Simulation summary

| Crystal | Space group | Case | Method | Remark | Result | experiment |
|---|---|---|---|---|---|---|
| In<sub>2</sub>SSi | R3m | - | SevenNet-0 (machine-learned potential) | - | formation energy -0.1 eV per atom | - |
| Zn4HfSiO8 | I-4 | - | SevenNet-0 (machine-learned potential) | - | elastic constant C44 33.71 GPa; Poisson's ratio (Hill average) 0.384; longitudinal speed of sound in a polycrystal 5.253 km/s; transverse speed of sound in a polycrystal 2.283 km/s; elastic Debye temperature 326.9 K | - |
| BC<sub>2</sub>N | P222<sub>1</sub> | - | DFT-PBEsol | - | lowest optical phonon at the zone centre (negative if imaginary) 687.0 cm⁻¹; mean electronic relative permittivity 5.668 | - |
| La<sub>2</sub>OSe<sub>2</sub> | P2<sub>1</sub>/c | (001)-plane biaxial strain: +1.6% | DFT-PBE | - | calculated band gap 2.0 eV | - |
| WSe3 | P4/nmm | - | rev-vdW-DF2 | - | volume 34 Å³ per atom | - |
| AlGaMgO<sub>4</sub> | R3m | 6 GPa | DFT-r2SCAN | - | calculated band gap 3.9 eV | - |
| C<sub>5</sub>Ti<sub>8</sub> | R-3m | (0001)-plane biaxial strain: -1.5% | GFN1-xTB (tight binding) | - | energy relative to the unstrained cell 5.808 meV/atom; mean in-plane stress, positive in tension -5.676 GPa | - |
| ZrRe2O8 | P-3m1 | - | PBE+D3(BJ) | doubtful | mean distance to the nearest neighbour 1.805 Å; mean distance from the Re site to its 4 nearest neighbours 1.786 Å | - |
| SnZr3Ge4 | P-43m | - | MACE-MPA-0 (machine-learned potential) | without LO-TO splitting | highest zone-center phonon 179 cm⁻¹ | - |
| BiPtSb | R3 | (0001)-plane biaxial strain: -0.5% | PET-MAD-S 1.6 (machine-learned potential) | - | volume 24 Å³ per atom | - |
| Al<sub>3</sub>GaIn<sub>4</sub>N<sub>8</sub> | Cm | - | DFT (LDA) | - | calculated band gap 0.7 eV | - |
| Ga<sub>2</sub>InO<sub>6</sub>Sc | R3 | (0001)-plane biaxial strain: +0.75% | DFT-PBE | - | lattice constant a 5.292 Å; lattice constant c 14.13 Å; density 5.743 g/cm³; mean distance to the nearest neighbour 2.009 Å; shortest distance from Sc to its first shell of neighbours 2.075 Å; longest distance from Sc to its first shell of neighbours 2.225 Å | - |
| molybdenum diphosphide | C2/m | - | DFT-PBEsol | - | density 6.106 g/cm³; mean distance to the nearest neighbour 2.381 Å; lattice constant a 8.443 Å; lattice constant b 3.128 Å; lattice constant c 7.452 Å; β of the conventional cell 119.2 ° | c = 7.472 Å (X-ray diffraction, on the paper's own axes) |
| HfNbB2 | Pmn21 | - | PET-OMAD-S (machine-learned potential) | - | shear modulus (Hill average) 156.1 GPa; Young's modulus (Hill average) 373.1 GPa | - |
| Fe6PtAu | P4/mmm | +1.5% uniaxial strain along [110] | DFT-r2SCAN | - | density of states within about 0.2 eV of the Fermi level 0.901 states/eV per atom; spin polarisation near the Fermi level -71.65 %; largest spin moment on one atom 2.983 μB | - |
| V2O5 | Pbam | on the lattice of Ta2O5 | r²SCAN0 | doubtful: a control may not isolate what it is meant to, or may not be quite as described | calculated smallest direct gap 3.358 eV | unstrained V2O5 (Pmmn): smallest direct gap = 2.3 eV (powder, diffuse reflectance) |
| IrMoO<sub>9</sub>W | P4mm | 12 GPa | DFT-PBEsol | - | lattice constant a 3.712 Å; lattice constant c 11.13 Å; density 6.667 g/cm³; mean distance to the nearest neighbour 1.854 Å; shortest distance from O to its first shell of neighbours 1.846 Å; longest distance from O to its first shell of neighbours 1.869 Å | - |
| NaCl-type tin monophosphide | - | - | DFT (LDA) | - | formation energy 0.0 eV per atom | - |
| MoN<sub>4</sub>VZr<sub>2</sub> | P4mm | - | DFT-PBE | - | density of states within about 0.2 eV of the Fermi level 0.645 states/eV per atom; spin polarisation near the Fermi level 16.32 %; largest spin moment on one atom 1.272 μB | - |
| titanium dioxide-II | - | +0.8% strain applied along the [001] axis | GFN1-xTB (tight binding) | - | hole mass (harmonic mean over directions) 1.144 m_e; energy relative to the unstrained cell 0.417 meV/atom; uniaxial stress, positive in tension 1.798 GPa | unstrained TiO2 (anatase, I41/amd): hole mass = 0.8 m_e |
| Sc3BiO6 | R3 | +1.5% uniaxial strain along [0001] | DFT-PBEsol | - | electron effective mass 1.35 electron masses | - |
| GeSb2Te4 | R-3m | - | DFT-PBEsol | - | lattice constant a 4.247 Å; lattice constant c 38.82 Å; density 6.790 g/cm³; mean distance to the nearest neighbour 2.982 Å; shortest distance from Te to its first shell of neighbours 2.933 Å; longest distance from Te to its first shell of neighbours 3.244 Å | a = 4.25, c = 41 Å (selected-area electron diffraction), density = 6.467 g/cm³ (stable, layered, calculated from lattice parameters) |
| ordered ZnSe<sub>0.5</sub>Te<sub>0.5</sub> | P3m1 | under uniaxial strain of -3.6% in the [0001] direction, other dimensions fixed | PET-OMat-S+D3(BJ) (machine-learned potential) | - | energy relative to the unstrained cell 11.57 meV/atom; uniaxial stress, positive in tension -4.115 GPa | - |
| Ba<sub>2</sub>O<sub>9</sub>SrTi<sub>3</sub> | Amm2 | (001)-plane biaxial strain: -1.5% | DFT-PBE | - | hole mass (harmonic mean over directions) 1.239 m_e | - |